Calculated properties

When niobium metal (Nb) (Fddd, no. 70) ((010) biaxial strain, ε = +0.75%) is calculated with HSE06, the average volume per atom is 18 Å3/atom. Experiment gives unstrained Nb (Im-3m) a volume of 18.07 Å³/atom (diffraction).

When O1-nickel dioxide (P-3m1, no. 164) is calculated with LDA (remark: doubtful: it relaxed to a cell whose proportions differ from the given one's by over 8%), the lowest zone-centre optic mode frequency (negative when imaginary) is 512.7 cm^-1.